Calculations on CrGe(10-10) surface in P6/mmm (slab thickness = 5.7 Å) with PBEsol (remark: doubtful) yield a mean density of states in a window of roughly ±0.2 eV centred on EF of 0.847 states/eV per atom, a degree of spin polarisation around EF of 20.11 % and a largest on-site spin moment of 2.083 μ_B. With vdW-DF3-opt2, we obtain for Sr2CuGe2 in C2/m (remark: doubtful: it includes the strain energy of another functional's geometry) a ΔEf of -0.53 eV per atom. With r2SCAN, we obtain for the (11-20) surface of MgPb4S2Se3 in R3m (6.2 Å film) (remark: doubtful: the cells may differ in a second way, such as a distortion that only some of them made, so their differences needn't come from the stated change) an electron affinity (EA) of 3.96 eV. Calculations on Pd2Au2Ag3(110) surface in C2/m (slab thickness = 11.0 Å) with PBEsol yield a γ_surf of 1.56 J/m^2. Experiment gives USbTe (P4/nmm) a saturation moment per atom of 0.6433 μB (2 K, vibrating-sample magnetometry). Calculations on USbTe in P4/nmm with PBEsol+SOC yield a net spin moment of 0.69 μ_B/atom. With PET-OMat-S (machine-learned potential), we obtain for Y2Co3Ge(10-10) surface in P63/mmc (slab thickness = 9.0 Å) a γ_surf of 1.24 J/m^2. With MACE-MPA-0 (machine-learned potential), we obtain for a C_O center in Ba2ScIrO6 in Fm-3m (1-in-18 replacement) a substitution energy of 5.42 eV. With PBEsol, we obtain for a neutral V_P center (site 1 of 3) in In6P5As in Pmm2 (supercell of 24 atoms) a calculated energy gap between occupied and unoccupied states of 0.000 eV. With HSE03, we obtain for In substituting for Sc (8-fold site) in Sc5Sb3S in P63/mcm (5% In) a mean density of states in a window of roughly ±0.4 eV centred on EF of 0.580 states/eV per atom. In experiments on bulk GaF3 (rhombohedral, R-3c), the band gap is 9.6 eV. With HISS, we obtain for GaF3(10-10) surface in R-3c (slab thickness = 5.8 Å) a calculated bandgap energy of 7.85 eV. Calculations on Li2BaMnV2O8 in P-3 with vdW-DF2 yield a largest on-site spin moment of 4.404 μ_B. With HSE06, we obtain for Au substituting for V in MgV2O4 in I41/amd (1 in 8) (remark: doubtful) a substitution energy of 8.31 eV. With PBEsol, we obtain for a Ni_Pt center (12-fold site) in CoPt2 in P-62m (1-in-18 replacement) (remark: doubtful: the average over energy may be far from the value at the Fermi level itself, and can even change the other way) a degree of spin polarisation around EF of -52.06 %. Calculations on TlInSe(100) surface in C2/m (slab thickness = 10.8 Å) with HSE06 yield an electron affinity (EA) of 3.18 eV. Calculations on Mg substituting for Pd in TaPd in P4/nmm (1 in 16) with HSE06 (remark: doubtful: it includes the strain energy of another functional's geometry) yield a substitution energy of 1.73 eV. With TM, we obtain for Au substituting for Ni in Ba6NiCu in P-31c (1 in 4) a mean density of states in a window of roughly ±0.4 eV centred on EF of 1.062 states/eV per atom. When GaP (F-43m) is measured, the surface energy is 2.6 J/m² (single crystal, (100) face, indentation bend fracture). Calculations on GaP(100) surface in P42/mnm (slab thickness = 13.3 Å) with LDA (VWN) (remark: doubtful: it includes the strain energy of another functional's geometry) yield a γ_surf of 0.66 J/m^2. Calculations on W2STe3 in Pm with rev-vdW-DF2 yield a V/N of 24.7 Å3/atom. With HSE06, we obtain for Ga3Al5N7As in Cm a mean density of states in a window of roughly ±0.4 eV centred on EF of 0.015 states/eV per atom. With optB88-vdW, we obtain for a neutral V_S center (site 2 of 4) in NbW2MoS8 in Imm2 (supercell of 24 atoms) a mean density of states in a window of roughly ±0.4 eV centred on EF of 0.197 states/eV per atom. Calculations on CsTlZn2Sb2 in P-3m1 with HSE06 yield a ΔEf of -0.27 eV per atom. Calculations on a Sn_In center (site 2 of 4) in In4Ga2AsSb5 in P3m1 (1-in-12 replacement) with HSE06 yield a calculated energy gap between occupied and unoccupied states of 0.000 eV. Calculations on a Li_Zn center in Nb4ZnSnC2 in P-6m2 (1-in-4 replacement) with r2SCAN+D3(BJ)-ATM+SOC yield a mean density of states in a window of roughly ±0.4 eV centred on EF of 0.495 states/eV per atom. Calculations on Nb substituting for Cd in zinc-blende CdTe in F-43m (12.5% Nb) with PBEsol+DMFT yield a maximum PM-phase persistent d-shell moment of 2.492 μ_B and a highest instantaneous on-site magnetic moment of the d electrons of 2.803 μ_B. Calculations on ordered Mg0.2Hg0.4Zn0.4Te(11-20) surface in R3m (slab thickness = 6.7 Å) with AM05 yield an electron affinity (EA) of 3.54 eV. Calculations on a S_O center in MgH4O2At2 in C2/m (1-in-8 replacement) with PBEsol yield a substitution energy of 3.35 eV. With PBEsol+DMFT, we obtain for a Ta_W center (site 2 of 2) in ordered WVS2.5Se1.5 in P3m1 (1-in-6 replacement) a maximum PM-phase persistent d-shell moment of 0.591 μ_B and a highest instantaneous on-site magnetic moment of the d electrons of 1.863 μ_B. With PET-OMat-S (machine-learned potential), we obtain for MoCrAs4 in Cm a modulus of rigidity (Hill average) of 74.73 GPa, a Hill Young's modulus EH of 181.4 GPa, a VRH Poisson's ratio of 0.214, a polycrystalline P-wave velocity of 5.208 km s⁻¹, a vt (polycrystal) of 3.142 km s⁻¹ and a Debye temperature derived from elastic moduli of 407.4 K. With r2SCAN+SOC, we obtain for the (10-10) surface of Y2Pt3Cu in P63/mmc (9.4 Å film) a mean density of states in a window of roughly ±0.2 eV centred on EF of 0.532 states/eV per atom. Calculations on Ti2Co(101) surface in I4/mmm (slab thickness = 11.3 Å) with SevenNet-l3i5 (machine-learned potential) yield a γ_surf of 2.07 J/m^2. With r2SCAN, we obtain for a neutral B_Co center in La2Rh3Co2B4 in Fmmm (supercell of 33 atoms) a mean density of states in a window of roughly ±0.4 eV centred on EF of 0.359 states/eV per atom. Calculations on a Na_Ca center in C14 Laves phase CaCd2 (1-in-12 replacement) with optB88-vdW (remark: doubtful: it includes the strain energy of another functional's geometry) yield a substitution energy of 0.66 eV.